Simulation summary

DFT (PBEsol) predicts that ScCr4C4 (I4/m) (+0.5% uniaxial strain along [110]) has a mean atomic volume of 9.9 Å³ per atom. DFT-LDA gives In6TeSe2S3 (P3m1) a mean atomic volume of 27.1 Å³ per atom. MACE-MPA-0 (machine-learned potential) predicts that TaMoFe4 (P-3m1) (-1.2% biaxial strain in the (0001) plane) has a mean atomic volume of 12.6 Å³ per atom. Measurements on TaN (P6/mmm) at ambient pressure find a volume of 11.28 Å³/atom (diffraction). PET-OMat-S (machine-learned potential) predicts that rock-salt TaN (P = 7.5 GPa) has a mean atomic volume of 10.6 Å³ per atom. Experiment gives GeP (C2/m) a volume of 20.75 Å³/atom (90 K, diffraction). PBEsol+D3(BJ) predicts that GeP (P-3m1) has a mean atomic volume of 18.5 Å³ per atom. DFT (PBEsol) gives Hg$_7$Se$_6$Te (R3m) (P = 1.5 GPa) a mean atomic volume of 29.0 Å³ per atom. PET-MAD-S 1.6 (machine-learned potential) gives LaRu2Si (Cmcm) a mean atomic volume of 19.0 Å³ per atom. DFT (PBEsol) gives FrAgCu2S2 (C2/c) (C2/c order) a mean atomic volume of 28.5 Å³ per atom. DFT-LDA predicts that ZrTi$_2$VC$_4$ (C2/m) (-2.4% equibiaxial strain in (001)) has a mean atomic volume of 9.8 Å³ per atom. DFT (PBEsol) gives Ag$_5$Pt$_5$Sn$_2$ (Pmmm) a mean atomic volume of 16.6 Å³ per atom. r2SCAN meta-GGA predicts that Ru2Nb2C3 (C2/m) (+1% biaxial strain in the (010) plane) has a mean atomic volume of 12.1 Å³ per atom. SevenNet-0 (machine-learned potential) gives FeCuGa$_2$ (P4/mmm) a mean atomic volume of 13.0 Å³ per atom. r2SCAN meta-GGA gives NbCo3NiAg (Cm) (Cm order with 33% unlike pairs) (remark: doubtful) a mean atomic volume of 12.7 Å³ per atom. r2SCAN+D3(BJ) predicts that Ga5Al3Se5S3 (P3m1) has a mean atomic volume of 23.4 Å³ per atom. Measurements on Pt3Ag (Pm-3m) find a volume of 14.83 Å³/atom (diffraction). DFT (PBEsol) gives L1₂-ordered Pt$_3$Ag a mean atomic volume of 15.3 Å³ per atom. As measured, unstrained NbS (P-6m2) has a volume of 15.55 Å³/atom (diffraction). r2SCAN meta-GGA gives NbS (P-6m2) (-2% biaxial strain in the (10-10) plane) a mean atomic volume of 15.3 Å³ per atom. HSE06 hybrid DFT predicts that CsRbK$_2$Pt$_2$Te$_4$ (C2) has a mean atomic volume of 35.4 Å³ per atom. MACE-MPA-0 (machine-learned potential) predicts that Ca$_2$Lu$_2$O$_5$ (P4/mmm) has a mean atomic volume of 15.4 Å³ per atom. r2SCAN meta-GGA gives Fe$_4$CoSn$_2$ (R$\bar{3}$m) (P = 6 GPa) a mean atomic volume of 13.6 Å³ per atom. PET-MAD-S 1.6 (machine-learned potential) predicts that MgGaAlSe$_2$TeS (P1) (P1 ordering, 67% unlike pairs) has a mean atomic volume of 26.4 Å³ per atom. HSE06 hybrid DFT gives ZnAc$_2$O$_4$ (I4/mmm) a mean atomic volume of 14.8 Å³ per atom. r2SCAN meta-GGA predicts that TlSr$_2$BiO$_5$ (Immm) has a mean atomic volume of 17.3 Å³ per atom. OFR2 predicts that HfZr$_2$Ag (P4/mmm) (+1% equibiaxial strain in (110)) has a mean atomic volume of 21.0 Å³ per atom. MACE-MPA-0 (machine-learned potential) gives ScPd5As (P4/mmm) a mean atomic volume of 16.4 Å³ per atom. HSE06 hybrid DFT gives NiAs-type AlP (P6$_3$/mmc) (-0.75% equibiaxial strain in (11$\bar{2}$0)) a mean atomic volume of 15.7 Å³ per atom. AM05 predicts that Co2AgCuAl6 (P3m1) has a mean atomic volume of 14.6 Å³ per atom. r2SCAN+D3(BJ) gives InGa$_7$Se$_5$S$_3$ (P3m1) (-3% equibiaxial strain in (0001)) a mean atomic volume of 22.9 Å³ per atom. r2SCAN meta-GGA predicts that KCd$_2$Zn$_2$As$_3$ (R$\bar{3}$m) has a mean atomic volume of 24.5 Å³ per atom. r2SCAN meta-GGA predicts that CuHg$_2$GaSe$_4$ (C2) has a mean atomic volume of 25.4 Å³ per atom. HSE06 hybrid DFT predicts that SrZrN2 (I-42d) (at 6 GPa) has a mean atomic volume of 16.5 Å³ per atom. PET-OMat-S (machine-learned potential) gives Mn2Fe4CoNi5 (Pmm2) (+0.5% uniaxial strain along [010]) a mean atomic volume of 11.1 Å³ per atom. rev-vdW-DF2 predicts that SnIn$_2$Se$_4$ (R3m) (R3m ordering, 10% unlike pairs) has a mean atomic volume of 26.0 Å³ per atom.